Simulation summary

compound & space group & case & theory & remark & result & lab value \\
\hline
phenacite-type Ge$_{3}$N$_{4}$ & - & - & DFT (PBE) & doubtful & formation enthalpy 0.01 eV/atom & Ge3N4 (phase not stated): formation enthalpy -15.7 kcal/mol, or -0.0973 eV/atom (298 K) \\
Ge2InSbTe5 & P3m1 & neutral Ge vacancy (site 2 of 2), 36-atom cell & r2SCAN+rVV10 & - & mean outward relaxation of the nearest neighbours around the defect -0.096 Å; maximum host-atom displacement Δr$_{max}$ 0.203 Å & - \\
trigonal NiPd & P$\bar{3}$m1, trigonal & (10$\bar{1}$0) surface plane, t$_{film}$ = 4.6 Å & DFT (PBEsol) & - & DOS within ~0.2 eV of E$_{F}$ 1.905 states/eV per atom; spin polarisation of the electronic states near the Fermi level -69.73 %; highest spin magnetic moment among all atomic sites 0.820 μ_B & - \\
chalcostibite CuSbS$_{2}$ & - & (0 1 0) surface plane, t$_{film}$ = 9.6 Å & hybrid DFT (HSE06) & - & computed minimum direct energy gap 1.863 eV & bulk CuSbS2 (orthorhombic chalcostibite, Pnma): smallest direct gap 1.41 eV (powder, UV-VIS-NIR diffuse reflectance) \\
3R-MoS$_{2}$ & R3m, rhombohedral & sheet, 2L & HSE06@PBE & doubtful & E$_{vac}$ − E$_{VBM}$ 5.61 eV & MoS2 (2H monolayer, P63/mmc): ionisation energy 6.02 eV (monolayer, UPS) \\
cubic AlLiH$_{4}$ & P$\bar{4}$3m, cubic & - & DFT (PBEsol) & - & a-axis lattice constant 4.027 Å & - \\
trigonal BaSi2 & P-3m1 & (11-20) surface, 10.1 Å film & DFT (LDA) & - & vacuum work function 3.39 eV & - \\
monoclinic ordered Sc$_{0.6}$In$_{0.4}$N & C2/m, monoclinic & (1 0 0) surface plane, t$_{film}$ = 18.4 Å & DFT (r2SCAN) & - & surface formation energy 2.61 J/m2 & - \\
W3MoSe8 & Pmm2 & neutral W vacancy (site 3 of 3), 24-atom cell & PBE+D3(BJ) & doubtful & M$_{tot}$ per cell 0.288 μ_B; highest spin magnetic moment among all atomic sites 0.046 μ_B & - \\
monoclinic Al$_{4}$Ti & C2/m, monoclinic & (0 0 1) surface plane, t$_{film}$ = 10.2 Å & DFT (PBE) & - & surface formation energy 1.25 J/m2 & - \\
orthorhombic AlGa$_{2}$NAs$_{2}$ & Imm2, orthorhombic & (1 0 0) surface plane, t$_{film}$ = 3.7 Å & DFT (PBEsol) & - & E$_{vac}$ − E$_{VBM}$ 4.82 eV & - \\
rhombohedral BiLaO$_{3}$ & R3c, rhombohedral & Ge substituting for Bi, substitution level 1/6 & DFT (PBEsol) & - & M$_{tot}$ per cell 1 μ_B; highest spin magnetic moment among all atomic sites 0.293 μ_B & - \\
monoclinic GeSi$_{5}$ & P2$_{1}$/m, monoclinic & - & DFT (r2SCAN) & - & mean Ge–neighbor distance (4 nearest neighbors) 2.396 Å & - \\
trigonal ordered SbCl$_{1.5}$I$_{1.5}$ & P31m, trigonal & sheet, 2L & PBE0@PBE & - & computed electronic band gap 3.15 eV & - \\
monoclinic PdTeSe & C2/m, monoclinic & (0 0 1) surface plane, t$_{film}$ = 5.8 Å & SevenNet-l3i5 (machine-learned potential) & - & surface formation energy 0.20 J/m2 & - \\
Sb$_{2}$Se$_{3}$ & - & Ge substituting for Sb (6-fold site) in a sheet, Ge doping level: 6.25% & DFT (PBEsol) & - & E$_{vac}$ − E$_{VBM}$ 5.16 eV & - \\
orthorhombic PdKCsBr$_{4}$ & Pmmm, orthorhombic & - & DFT (r2SCAN) & doubtful & directional harmonic mean hole mass ⟨1/m$_{h}$*⟩⁻¹ 3.010 m_e & - \\
trigonal ZnCdSSe & P3m1, trigonal & (11$\bar{2}$0) surface plane, t$_{film}$ = 4.1 Å & HSE06@PBE & - & electron affinity 3.40 eV & - \\
cubic GaN & - & - & PBE0@PBE & - & computed electronic band gap 3.67 eV & band gap 3.3 eV (zincblende, 0 K) \\
orthorhombic NbTaHfC$_{3}$ & Imm2, orthorhombic & (0 1 0) surface plane, t$_{film}$ = 6.7 Å & DFT (PBE) & - & DOS within ~0.2 eV of E$_{F}$ 0.217 states/eV per atom & - \\
rhombohedral In$_{4}$AuIr & R$\bar{3}$m, rhombohedral & (11$\bar{2}$0) surface plane, t$_{film}$ = 6.9 Å & DFT (PBE) & - & mean nearest-neighbour distance 2.744 Å; height difference between the highest and lowest nuclei in the film 5.084 Å; minimum distance between any two atoms 2.699 Å & - \\
VAsBr & P3m1 & - & PBE+D3(BJ) & - & magnetic moment 0.26 μB per atom & - \\
CdZnSeTe & R3m & Al substituting for Zn, 25% Al & hybrid DFT (HSE06) & doubtful & M$_{tot}$ per cell 0.252 μ_B; highest spin magnetic moment among all atomic sites 0.036 μ_B & - \\
monoclinic ordered Sb$_{2}$Se$_{1.5}$Te$_{1.5}$ & Pm, monoclinic & sheet, 3L & PBEsol+D3 & doubtful & electron affinity 4.82 eV & - \\
tetragonal Cr$_{2}$ThSi$_{2}$ & I4/mmm, tetragonal & Zr substituting for Th, substitution level 1/5 & PET-OMat-S (machine-learned potential) & - & substitution energy 0.45 eV & - \\
rhombohedral ordered Ga$_{0.2}$Al$_{0.8}$N & R3m, rhombohedral & In substituting for Ga, substitution level 1/4 & DFT (PBEsol) & - & substitution energy 1.90 eV & - \\
minrecordite (ZnCaC$_{2}$O$_{6}$) & - & - & DFT (PBEsol) & - & static relative permittivity 9.6 & - \\
body-centered cubic K & - & - & SevenNet-l3i5 (machine-learned potential) & - & atomic volume 83.0 Å^3/atom & volume 71.77 Å³/atom (66 K, diffraction) \\
tetragonal ordered Ca$_{0.5}$Sr$_{0.5}$O$_{2}$ & I422, tetragonal & - & PBE0@PBE & - & computed minimum direct energy gap 5.996 eV & - \\
orthorhombic IrTiO$_{4}$ & Cmmm, orthorhombic & (0 1 0) surface plane, t$_{film}$ = 6.5 Å & DFT (PBE) & - & surface formation energy 0.76 J/m2 & - \\
trigonal ordered InSe$_{0.5}$S$_{0.5}$ & P$\bar{3}$m1, trigonal & sheet, 1 layer thick & SevenNet-0+D3(BJ) (machine-learned potential) & - & formation enthalpy -0.48 eV/atom & - \\
wurtzite CdTe & - & (10$\bar{1}$0) surface plane, t$_{film}$ = 15.7 Å & HSE06@PBE & - & computed minimum direct energy gap 1.928 eV & CdTe (P63mc): band gap 1.47 eV (film, UV-Vis absorption) \\